Compound	Symmetry	experiment	Method	Remark	Result
orthorhombic GaSiHS	Pnma, orthorhombic	-	r2SCAN	-	cell volume per atom 18.3 Å³/atom
Sm2RhSi	Amm2	-	r2SCAN	-	cell volume per atom 23.0 Å³/atom
MnP-type WP	-	band gap = 0 eV (a metal, no gap)	HSE06	-	calculated energy gap 0.00 eV
hexagonal CsXe$_{34}$I	P-6m2, hexagonal	-	HSE06	-	calculated energy gap 2.57 eV
rhombohedral HgGa$_4$As$_4$Se	R3m, rhombohedral	-	the study of doping limits (r2SCAN+rVV10, against HSE06's band edges)	-	n-type doping limit below the conduction band minimum 0.05 eV; E$_F$ − E$_V$ at the p-type doping limit 0.54 eV; higher of the two doping limits, each measured into the gap from its band edge 0.54 eV
WTc2Si	Fm-3m	-	r2SCAN	-	magnetization M 0.00 μ_B/atom
tetragonal Li$_4$Cu$_6$Mg$_2$As$_4$S$_{13}$(112) slab	I-42m, tetragonal	-	r2SCAN	may be polar	γ$_{surf}$ 0.57 J m⁻²
monoclinic Au$_4$Zn	C2/m, monoclinic	-	r2SCAN	-	density ρ 16.77 g/cm^3; energy relative to competing phases 23 meV per atom; cohesive energy E$_c$ 3.13 eV per atom; electronic density of states at the Fermi level N(E$_F$) 0.27 per eV per atom